Lattice constant a, by material and method

ZrHg3 (Pm-3m)
- calculated, r2SCAN meta-GGA: 4.418 Å
- calculated, DFT (PBE): 4.45 Å
- calculated, DFT (PBEsol): 4.37 Å
- expt.: 4.365 Å (ordered Cu3Au type)
- expt.: 4.365 Å (X-ray powder diffraction)
- expt.: 4.368 Å (L1_2)

LuMn6Sn6 (P6/mmm)
- calculated, r2SCAN meta-GGA: 5.645 Å
- expt.: 5.508 Å (powder X-ray diffraction)
- expt.: 5.507 Å

SmRh6Ge4 (P-6m2)
- calculated, DFT (PBEsol): 7.137 Å
- expt.: 7.141 Å (single crystal, single-crystal X-ray diffraction)

Cu12Sb4S13 (I-43m)
- calculated, PBE0: 10.39 Å
- calculated, DFT (PBE): 10.39 Å
- calculated, r2SCAN meta-GGA: 10.31 Å
- calculated, HSE06 hybrid DFT: 10.4 Å
- calculated, BLYP: 10.68 Å
- expt.: 10.391 Å (tetrahedrite)